DFT results

| Formula | Symmetry | Case | Theory | Remark | Result | measured |
|---|---|---|---|---|---|---|
| NiRu₃ | #187 | - | DFT (r2SCAN) | - | density of states within about 0.2 eV of the Fermi energy 0.919 states/eV per atom; mean carrier speed at the Fermi energy 4.232 10⁵ m/s | - |
| tetragonal LaC2 | I4/mmm | -1% uniaxial strain along [110] | RPBE | - | density of states within about 0.2 eV of the Fermi energy 0.341 states/eV per atom; mean carrier speed at the Fermi energy 7.052 10⁵ m/s | - |
| VInNAs | #160 | - | PET-OMat-S (machine-learned potential) | - | isotropic shear modulus μ (Hill approximation) 8.68 GPa; E_VRH 24.31 GPa; C11 72.70 GPa; C12 32.86 GPa; C13 17.43 GPa; C33 82.64 GPa | - |
| GaBP₂ | #156 | - | DFT (r2SCAN) | without LO-TO splitting | highest Γ-point phonon frequency 713 cm⁻¹ | - |
| AlIn2N2P | I-4m2 | - | DFT (PBEsol) | - | cell volume per atom 16.1 Å3/atom | - |
| wurtzite ZnO | P63mc | - | PBE0@PBE | - | calculated minimum direct band gap 3.298 eV | band gap 3.2 eV (wurtzite) |
| titanium(II) oxide | #187 | - | GFN1-xTB (tight binding) | doubtful: the gap is so narrow that the bands may be crossed or inverted | calculated minimum direct band gap 0.140 eV | - |
| inverse perovskite potassium auride oxide | - | - | DFT (PBEsol) | - | Hill-averaged Poisson ratio 0.250; longitudinal sound speed in the polycrystalline material 3.123 km s⁻¹; speed of sound (shear waves, polycrystal) 1.802 km s⁻¹; Debye temperature from elastic wave velocities 196.1 K | - |
| Al3InP4 | P-43m | - | DFT (PBEsol) | - | highest phonon frequency at q = 0 for the cell used in the calculation 423.2 cm⁻¹; mixing energy relative to InP and AlP in the F4̄3m structure 8.662 meV atom⁻¹ | - |
| potassium iododichloride | #166 | - | DFT (PBEsol) | - | cell volume per atom 31.4 Å3/atom | KICl2 (P21/c): volume 33.47 Å³/atom (diffraction) |
| yttrium hexaboride | #221 | at 5 GPa | DFT (PBEsol) | doubtful | bulk resistivity at room temperature 47.4 uOhm cm | YB6 (CaB6-type cubic, Pm-3m) at ambient pressure: resistivity 28.4 μΩ cm (single crystal, 300 K, four-lead DC resistivity) |
| PdBe₅ | #216 | - | DFT (PBEsol) | without LO-TO splitting | highest Γ-point phonon frequency 870 cm⁻¹ | - |